Simulation summary

We ran PBEsol on Bi2TaSbO8 (Cm) (remark: doubtful) and found that its hole effective mass m$_{h}$* harmonically averaged over directions is 1.533 mₑ.
When hexagonal RbYTe$_{2}$ (P6$_{3}$/mmc, No. 194) is calculated with HSEsol, the calculated min. direct gap is 2.863 eV.
We ran PBEsol on CoNiSi4 (R-3m) (+3% biaxial strain in the (0001) plane, other dimensions held) and found that its near-Fermi-level density of states (DOS, window half-width ≈ 0.2 eV) is 0.215 states/eV per atom and its E$_{strained}$ − E$_{unstrained}$ is 27.89 meV/atom.
We ran HSE06@PBE on orthorhombic lead dichloride (-1.6% [100] uniaxial strain) and found that its calculated bandgap energy is 4.72 eV. Measurements on PbCl2 (Pnma) find a band gap of 4.86 eV (probably a direct gap, at an unstated temperature, from optical spectra, on microcrystals embedded in NaCl).
When tetragonal Sr$_{2}$SnTiO$_{6}$ (I4/m, No. 87) is calculated with PBEsol (remark: without LO-TO splitting), the highest phonon wavenumber at q = 0 (without LO–TO splitting) is 784 1/cm.
We ran optB88-vdW on rhombohedral Li$_{2}$SbAsO$_{6}$ (R-3, No. 148) (ordered R-3 structure with 100% unlike-atom pairs) (remark: doubtful: it includes the strain energy of another functional's geometry) and found that its ΔE relative to the R3 configuration is 1.704 meV/atom.
We ran PBEsol on tetragonal Zr$_{2}$CN (P4/mmm, No. 123) (+3% [001] uniaxial strain) and found that its calculated bandgap energy is 0.00 eV.
When YbMg2Sb2 (P-3m1) (+0.75% biaxial strain in the (0001) plane) is calculated with PBEsol, the lowest optical phonon frequency at Γ (imaginary shown as negative) is 79.03 1/cm.
We ran PBEsol on cubic LaGeAlTiO$_{6}$ (F-43m, No. 216) and found that its lowest optical phonon frequency at Γ (imaginary shown as negative) is -202.7 1/cm.
When tetragonal SrFeSnBi (I4/mmm, No. 139) is calculated with r²SCAN, the near-Fermi-level density of states (DOS, window half-width ≈ 0.2 eV) is 0.593 states/eV per atom and the largest on-site spin moment is 2.833 μB.
When CsMn2P2 (I4/mmm) (+1.6% biaxial strain in the (001) plane) is calculated with PBEsol, the magnetic moment per atom is 0.70 μB/atom.
We ran PBEsol on TiMoCN (Cm) (-1.2% biaxial strain in the (001) plane) and found that its lattice parameter along the a axis is 5.034 Å, its b-axis length is 8.746 Å, its c-axis lattice parameter is 5.677 Å, its density ρ is 6.771 g/cm3, its mean nearest-neighbour (NN) spacing is 2.012 Å and its shortest center-to-vertex distance in the C coordination polyhedron is 1.975 Å.